Calculated properties

r²SCAN+D3(BJ) run on C4Se6 (P21/c) (remark: doubtful: it includes the strain energy of another functional's geometry) finished: formation energy per atom = 0.6 eV atom⁻¹
DFT (r2SCAN) run on MnCrW2 (Fm-3m) finished: bulk modulus K = 305 GPa
BKS (force field) run on SiO2 (P21/c), -3% biaxial strain in the (001) plane (remark: doubtful) finished: atomic volume = 14 Å³ per atom; vs lab value: unstrained SiO2 (P3221): volume 12.54 Å³/atom (diffraction)
MACE-MPA-0 (machine-learned potential) run on In4K4As3P (P1) finished: formation energy per atom = -0.4 eV atom⁻¹
DFT (r2SCAN) run on BiYLa2O4Te2 (Amm2), -3% strain along [010], no Poisson relaxation finished: mean nearest-neighbour distance = 2.514 Å, shortest bond length from O to its first coordination sphere = 2.250 Å, maximum distance from O to its first-shell neighbors = 2.372 Å
DFT (PBEsol) run on AgAu (P4/nmm) finished: electronic density of states near the Fermi level (within about 0.2 eV) = 0.281 states/eV per atom, relative energy vs. the P21/m polymorph = 42.25 meV atom⁻¹
DFT (r2SCAN) run on Al2Ag3Sr (P6/mmm), uniaxial [0001] strain of -1.5% finished: mean transverse normal strain = 0.498 %
AM05 run on NbPbSrNaO6 (F-43m) finished: calculated lowest direct band-gap energy E_dir = 1.969 eV
OFR2 run on NiGaF6 (R-3), no spin finished: electronic density of states near the Fermi level (within about 0.4 eV) = 0.596 states/eV per atom
HSEsol run on AlIrZrCa (F-43m) (remark: doubtful) finished: electron band mass = 0.30 m_e
DD-RSH-CAM run on As2S2Se (R3m), biaxially strained by -0.5% in the (0001) plane finished: calculated band gap = 1.0 eV; vs lab value: unstrained As2S2Se (amorphous): optical gap 1.79 eV (298 K, glass; edge at 15% transmission, 0.178 cm thick (absorption about 8 cm-1), optical transmission)
hybrid DFT (HSE06) run on 87R-SiC (R3m), -2.4% biaxial strain in the (11-20) plane finished: a-axis lattice constant = 3.026 Å, c-axis lattice parameter = 213.4 Å, volumetric mass density = 3.368 g/cm3, mean nearest-neighbour distance = 1.850 Å, shortest bond length from C to its first coordination sphere = 1.849 Å, maximum distance from C to its first-shell neighbors = 1.869 Å; vs lab value: unstrained SiC (87R, R3m): a = 3.08, c = 219.1 Å; unstrained SiC (hexagonal, P63mc): density 3.21 g/cm³ (293 K)